First-principles data

Ti₂BC, slab model of the (100) surface, about 9 Å thick (on the ordered crystal's own axes), with Hf for the outermost Ti by PBE => calculated electronic band gap 0.00 eV
monoclinic InGaO3 [C2/m], (100) surface, 19.1 Å film by PBE0@PBE => calculated electronic band gap 4.10 eV; vs expt.: bulk InGaO3 (β-Ga2O3 type, C2/m): band gap = 3.3 eV (approximate)
rutile TiO₂(001) slab [P4₂/mnm], 4.4 Å film by PBE => calculated electronic band gap 1.38 eV; vs expt.: bulk TiO2 (rutile, P42/mnm): band gap = 3.0 eV (bulk)
In₃AlGaN₂As₃(010) slab [Cm], 5.8 Å film by HSE03 => calculated electronic band gap 1.03 eV
Ge₄H, 2D sheet, with Cl for the outermost H by HSE06 => calculated electronic band gap 0.73 eV
Na₆ZnGe₂(010) slab [C2/m], 7.8 Å film by PBEsol => calculated electronic band gap 0.00 eV
In3Ga3P5As [P1] by HSE06@PBE => calculated electronic band gap 1.20 eV
Cd₃ZnSe₄(112̄0) slab [P3m1], 6.3 Å film by HSE06@PBE => calculated electronic band gap 2.70 eV
HgZn₃S₄ [Cm] by HSE06@PBE => calculated electronic band gap 2.30 eV
In₂PAs [P3m1] by PBE0@PBE => calculated electronic band gap 1.40 eV
AlBN₂, slab model of the (112̄0) surface, about 7 Å thick, with Sb for the outermost N by rev-vdW-DF2 => calculated electronic band gap 1.04 eV
MgHf₂O₅(001) slab [Cmcm], 15.5 Å film by r2SCAN => calculated electronic band gap 4.22 eV
AlTaO₄(001) slab [C2/m], 6.2 Å film by PBE => calculated electronic band gap 4.42 eV
GeP [C2/m], 2D sheet, 2 layers by HSE06 (remark: doubtful: the k-mesh, or the interpolation on it, may be too coarse) => calculated electronic band gap 1.11 eV; vs expt.: bulk GeP (C2/m): band gap = 0.9 eV
PdNi5 [C2/m], (100) surface, 18.6 Å film by PBE => calculated electronic band gap 0.00 eV
TlSe(101) slab [I4/mcm], 5.2 Å film by HSE03 (remark: doubtful: the cells may differ in a second way, such as a distortion that only some of them made, so their differences needn't come from the stated change) => calculated electronic band gap 1.53 eV; vs expt.: bulk TlSe (I4/mcm): band gap = 0.74 eV (298 K)
Ta₂O₅(010) slab [Pmmn], 19.5 Å film by RPBE => calculated electronic band gap 0.78 eV; vs expt.: bulk Ta2O5 (phase not stated): band gap = 4.2 eV (300 K)
Sn₃ZnO₄ [I4mm] by PBE+D3(BJ) => calculated electronic band gap 1.26 eV
rutile-type MnF₂(001) slab, 8.3 Å film by WC (remark: not the ground state) => calculated electronic band gap 1.27 eV; vs expt.: bulk MnF2 (rutile, P42/mnm): band gap = 9.0 eV
zinc-blende HgTe(110) slab, 7.1 Å film by HSEsol => calculated electronic band gap 1.29 eV; vs expt.: bulk HgTe (F-43m): band gap = 0.0 eV (300 K)
LuN [Fm-3m], (001) surface, 9.5 Å film by LDA => calculated electronic band gap 0.00 eV; vs expt.: bulk LuN (rock-salt, Fm-3m): band gap = 1.6 eV
monoclinic Ga₂O₃ by PBE => calculated electronic band gap 2.29 eV; vs expt.: band gap = 4.6 eV (beta, monoclinic, powder, 300 K, diffuse reflectance)
InI [Cmcm] by HSE06@PBE => calculated electronic band gap 1.66 eV
nisbite (NiSb₂), (010) surface plane, 9.6 Å film by PBEsol => calculated electronic band gap 0.00 eV